Calculations on Cs3BiSe3 [P213] with r²SCAN+rVV10 yield a bulk modulus B0 of 12 GPa.

Calculations on CuAu3Al2 [Pmn21] with r²SCAN yield a bulk modulus B0 of 146 GPa.

With r²SCAN, we obtain for Cu2HgGeTeS3 [Cm] a bulk modulus B0 of 67 GPa.

Calculations on CsPaO₃ [Fd3̄m] with r²SCAN yield a bulk modulus B0 of 96 GPa.

With r²SCAN+U, we obtain for Ge₇V₃O₂₀ [Cmmm] a bulk modulus B0 of 257 GPa.

With r²SCAN, we obtain for CoAlGe [Pnma] a bulk modulus B0 of 137 GPa.

With r²SCAN, we obtain for BiAlSn₆O₁₆ [C2/m] a bulk modulus B0 of 195 GPa.

As measured, PbSiO3 (P2/c) has a bulk modulus of 52 GPa (synchrotron X-ray diffraction in a diamond anvil cell with helium). Calculations on alamosite (PbSiO₃) with r²SCAN+rVV10 yield a bulk modulus B0 of 55 GPa.

Calculations on Hf₂Nb₃AlGeSi₂ [Pnma] with r²SCAN yield a bulk modulus B0 of 170 GPa.

With r²SCAN, we obtain for ScNbFeAl3 [P-3m1] a bulk modulus B0 of 123 GPa.

With r²SCAN, we obtain for GdAg7CdSn3Te4Se8 [P1] a bulk modulus B0 of 37 GPa.

With r²SCAN, we obtain for Sc₄Zr₂Cu₈Be₁₂Zn₃ [I4/mmm] a bulk modulus B0 of 121 GPa.

With r²SCAN, we obtain for Nb₃Al₂C [P4₁32] a bulk modulus B0 of 199 GPa.

Calculations on cubic Cu₂Se [Fm3̄m] with r²SCAN yield a bulk modulus B0 of 93 GPa.

Calculations on Sr3GeO4(O2) [Pbcn] with r²SCAN yield a bulk modulus B0 of 72 GPa.

Calculations on CaRhGe₃ [Pm3̄n] with r²SCAN yield a bulk modulus B0 of 99 GPa.

With r²SCAN+rVV10, we obtain for La₂TaRu₃ [R3̄m] a bulk modulus B0 of 134 GPa.

With r²SCAN+rVV10, we obtain for Rb₂Ba₃Si₄Te₄O₂₄ [R3̄] a bulk modulus B0 of 103 GPa.

With r²SCAN, we obtain for ThRu₂P₂ [P3₂21] a bulk modulus B0 of 183 GPa.

With r²SCAN+rVV10, we obtain for Pr2SeS2 [I-42d] a bulk modulus B0 of 72 GPa.

Calculations on TiV₂O₇ [C2] with r²SCAN yield a bulk modulus B0 of 80 GPa.

With r²SCAN, we obtain for TaNi₄Bi [P4/nmm] a bulk modulus B0 of 73 GPa.

With r²SCAN+rVV10, we obtain for Sc4SnSe3 [I4/mmm] a bulk modulus B0 of 82 GPa.

With r²SCAN, we obtain for MgCoS₂ [I4̄2d] a bulk modulus B0 of 67 GPa.